Calculations on monoclinic As₄Se₅ (P2₁/m, No. 11) (under 1.5 GPa) with MACE-MPA-0+D3(BJ) (machine-learned potential) yield a mean atomic volume of 26 A^3/atom.
With rMS-RPBEl, we obtain for tetragonal PdNiGe (P4/nmm, No. 129) (uniaxial strain ∥ [001]: +1%) a mean atomic volume of 13 A^3/atom.
Calculations on orthorhombic Ca₂NiP (Amm2, No. 38) with LDA yield a mean atomic volume of 20 A^3/atom.
With r2SCAN+D3(BJ), we obtain for monoclinic Sc₅Nb₂O₁₂ (C2/m, No. 12) a mean atomic volume of 11 A^3/atom.
Calculations on monoclinic Cd₂GeSn₃Se₆ (C2/m, No. 12) with PBEsol yield a mean atomic volume of 24 A^3/atom.
With HISS, we obtain for orthorhombic TaRh (Pmma, No. 51) a mean atomic volume of 16 A^3/atom.
With LDA, we obtain for monoclinic Bi₄Te₄SeS (P2/m, No. 10) a mean atomic volume of 30 A^3/atom.
With Stillinger-Weber (force field), we obtain for trigonal HgZn₅Se₆ (P3m1, No. 156) a mean atomic volume of 24 A^3/atom.
With HSEsol+SOC, we obtain for trigonal Pt₉Cd₂In (P-3m1, No. 164) a mean atomic volume of 16 A^3/atom.
With SevenNet-0 (machine-learned potential), we obtain for trigonal Cd₄Mg₂Se₅Te (P3m1, No. 156) (under 0.5 GPa) a mean atomic volume of 30 A^3/atom.
With LDA, we obtain for orthorhombic sodium disulfide (Cmce, No. 64) a mean atomic volume of 20 A^3/atom. As measured, NaS (R-3m) has a volume of 26.23 Å³/atom (diffraction).
Calculations on Au2SnSb (R-3m) (+0.75% biaxial strain in the (11-20) plane) with optB88-vdW yield a mean atomic volume of 25 A^3/atom.
With LDA, we obtain for orthorhombic BaLaIr₂Ge₆ (Amm2, No. 38) a mean atomic volume of 20 A^3/atom.
With PBEsol, we obtain for Bi2SiO5 (Cmc21) (-1.5% biaxial strain in the (100) plane) a mean atomic volume of 14 A^3/atom.
With rMS-RPBEl, we obtain for monoclinic Na₄AuIBrCl (P2/m, No. 10) a mean atomic volume of 29 A^3/atom.
Calculations on tetragonal Y₃Rh₂In (P4/mmm, No. 123) with r²SCAN yield a mean atomic volume of 22 A^3/atom.
With BLYP, we obtain for PdAuPtSn2 (P3m1) a mean atomic volume of 22 A^3/atom.
Calculations on hexagonal Rb₂Ag₂SeTe (P-6m2, No. 187) ((10-10) biaxial strain, ε = -2%) with r²SCAN yield a mean atomic volume of 31 A^3/atom.
With HSE06, we obtain for triclinic HgGaAlSeTe₃ (P1, No. 1) a mean atomic volume of 31 A^3/atom.
With PET-OMat-S (machine-learned potential), we obtain for cubic BaSrSi (F-43m, No. 216) a mean atomic volume of 40 A^3/atom.
With r2SCAN+SOC, we obtain for tetragonal Hf₄RhZn (P4/mmm, No. 123) ((001) biaxial strain, ε = +3%) a mean atomic volume of 19 A^3/atom.
Calculations on tetragonal PdPtAgGa (I4/mmm, No. 139) ((001) biaxial strain, ε = -2%) with HSE06 yield a mean atomic volume of 15 A^3/atom.
With SCAN+rVV10, we obtain for elpasolite CLYB a mean atomic volume of 33 A^3/atom.
Calculations on trigonal Sr₃Ga₃Ge₂SbO₁₄ (P321, No. 150) ((0001) biaxial strain, ε = +3%) with r2SCAN+D3(BJ) yield a mean atomic volume of 14 A^3/atom.
Calculations on orthorhombic Ga₃AlAs₃Sb (Amm2, No. 38) with HSE06 yield a mean atomic volume of 24 A^3/atom.
With HISS+SOC, we obtain for BaSrTe2O8 (R-3) a mean atomic volume of 17 A^3/atom.
With r²SCAN, we obtain for monoclinic Ge₃Si₆C (Cm, No. 8) a mean atomic volume of 19 A^3/atom.
With mBEEF, we obtain for LT-TiPtGe ((001) biaxial strain, ε = -1.6%) a mean atomic volume of 17 A^3/atom.
Calculations on MgTiCu2 (P4/mmm) with PET-OMat-S (machine-learned potential) yield a mean atomic volume of 15 A^3/atom.
Calculations on tetragonal SrZn₂SnGe (I4mm, No. 107) with r²SCAN yield a mean atomic volume of 23 A^3/atom.
Calculations on tetragonal BaNiRhGe₂ (I-4m2, No. 119) with SevenNet-l3i5 (machine-learned potential) (remark: doubtful: it relaxed to a cell whose proportions differ from the given one's by over 8%) yield a mean atomic volume of 21 A^3/atom.
Calculations on tetragonal CsNaCdS₂ (I-4m2, No. 119) with HSE06 yield a mean atomic volume of 29 A^3/atom.